formula; symmetry; case; theory; remark; result; lab value
La2N; No. 164; -; DFT-PBEsol; -; "C13 16.86 GPa; C33 62.21 GPa; C44 1.68 GPa; ħω_p (directional average) 3.609 eV; ω_p (basal plane) 3.894 eV; ω_p ∥ c 2.959 eV"; -
BrCl3CsOV; No. 1; (100) biaxial strain, ε = -2%; DFT-PBEsol; without LO-TO splitting; top zone-centre optical mode 1041 cm^-1; -
B2Ga4PSb5; No. 156; -; DFT-r2SCAN; -; lowest q = 0 optical phonon frequency ν_opt (minus sign if imaginary) 35.65 cm^-1; -
GaLa3O; No. 221; -; DFT-r2SCAN; -; electronic density of states near the Fermi level (within about 0.4 eV) 0.656 states/eV per atom; -
Al5MoPtTi; No. 25; -; mBEEF; -; electronic density of states near the Fermi level (within about 0.2 eV) 0.530 states/eV per atom; -
Hf3VAl2C2; P3m1; -; optB88-vdW; doubtful: the average over energy may be far from the value at the Fermi level itself, and can even change the other way; electronic density of states near the Fermi level (within about 0.2 eV) 0.472 states/eV per atom; -
MgZnSe2; P-4m2; -; MS0; -; cell volume per atom 24.7 Å^3/atom; -
AlNbTaTi; No. 216; in the TiTaMoAl lattice; DFT (LDA); -; lowest q = 0 optical phonon frequency ν_opt (minus sign if imaginary) 150.2 cm^-1; -
HfSSe; No. 156; 3/3 SL; r2SCAN+D3(BJ); -; cell volume per atom 23.6 Å^3/atom; -
Al3BP3Sb; No. 156; -; OFR2; -; E_form -0.17 eV atom⁻¹; -
AlMo3; No. 71; -; DFT-PBEsol; without LO-TO splitting; top zone-centre optical mode 374 cm^-1; -
AcLaNa2Se4; No. 10; in the Na2AcYSe4 lattice; DFT-r2SCAN; -; low-frequency dielectric constant 12.6; -
W3Te4S2; P1; -; DD-r2SCANH; -; calculated band gap 1.33 eV; -
BGa4Sb5; No. 44; -; DFT-r2SCAN; doubtful: the gap is so narrow that the bands may be inverted; hole effective mass (harmonic mean over directions) 0.064 m0; -
AgBaGa; No. 129; -; DFT-PBEsol; without LO-TO splitting; top zone-centre optical mode 150 cm^-1; -
Ga2Ge2O7; No. 227; -; r2SCAN+D3(BJ); -; E_form -1.75 eV atom⁻¹; -
h-boron nitride; No. 194; -; r2SCAN+rVV10; -; calculated lowest direct band-gap energy E_dir 5.175 eV; BN (hexagonal (h-BN), P63/mmc): smallest direct gap = 6.4 eV (film, 300 K, photocurrent spectroscopy)
KBaSb; P63/mmc; -; DFT-r2SCAN; -; incompressibility 23 GPa; -
Hf4Ge4SeS3; I4mm; -; DFT-HSE06; -; cell volume per atom 17.7 Å^3/atom; -
C4Hf3Nb; No. 65; -; SOGGA; -; electronic density of states near the Fermi level (within about 0.2 eV) 0.214 states/eV per atom; -
AsBi3Se3Te3; No. 160; in the Bi3SbSe3Te3 lattice; r2SCAN+D3(BJ); without LO-TO splitting; top zone-centre optical mode 185 cm^-1; -
AlIn2N4Sc; No. 12; -; PBE0-1/3; -; calculated band gap 4.00 eV; -
AlCaGaS2Se2; No. 4; (010) biaxial strain, ε_∥ = +1.6%, ε_⊥ = 0; SevenNet-0 (machine-learned potential); -; "energy difference ΔE with respect to the unstrained lattice 4.267 meV atom⁻¹; half-trace of the in-plane stress tensor (compression negative) 1.619 GPa"; -
rhombohedral BFO; -; (10-10) biaxial strain, ε_∥ = +2%, ε_⊥ = 0; r2SCAN+rVV10; -; magnetization M 0.00 Bohr magnetons per atom; BiFeO3 (perovskite): saturation moment per atom = 0.01 μB (in a saturating field, 5 K, weak ferromagnetism of canted antiferromagnet, epitaxial film, SQUID magnetometry)
AgCNS; C2/c; at 12 GPa; MN15; -; calculated band gap 4.43 eV; AgCNS (C2/c): band gap = 3.4 eV (powder, nanostructure, diffuse reflectance)
F6InNaSi; No. 149; -; PET-MAD-S 1.6 (machine-learned potential); -; "C44 8.79 GPa; Poisson's ratio from the Hill-averaged bulk and shear moduli 0.390; polycrystalline longitudinal sound velocity 3.459 km/s; polycrystalline shear wave velocity 1.472 km/s; θ_D from the mean sound velocity 195.9 K"; -
KAuTe; F-43m; -; PET-MAD-S 1.6 (machine-learned potential); -; lowest q = 0 optical phonon frequency ν_opt (minus sign if imaginary) -27.81 cm^-1; -
Y2PdCuAl4; Amm2; -; DFT-PBEsol; -; cell volume per atom 18.1 Å^3/atom; -
AuCu2Pd; No. 160; -; PET-OMat-S (machine-learned potential); -; "C44 37.26 GPa; Poisson's ratio from the Hill-averaged bulk and shear moduli 0.373; polycrystalline longitudinal sound velocity 4.013 km/s; polycrystalline shear wave velocity 1.805 km/s; θ_D from the mean sound velocity 248.8 K"; -
HgMgO6Zn4; No. 5; -; r2SCAN+D3(BJ)-ATM; -; E_form -1.52 eV atom⁻¹; -
germanium monosulfide; No. 156; -; DFT-HSE06; -; calculated lowest direct band-gap energy E_dir 1.792 eV; GeS (Pnma): smallest direct gap = 1.6 eV (single crystal, room-temperature absorption)
BaSr2Te3; No. 164; -; DFT-r2SCAN; -; "lowest q = 0 optical phonon frequency ν_opt (minus sign if imaginary) 59.09 cm^-1; average κ_L at 300 K 5.897 W/(m K); κ_lat ⊥ c at 300 K 5.822 W/(m K); lattice thermal conductivity parallel to c (300 K) 6.047 W/(m K); average lattice thermal conductivity of the isotopically pure crystal at 300 K 6.081 W/(m K)"; -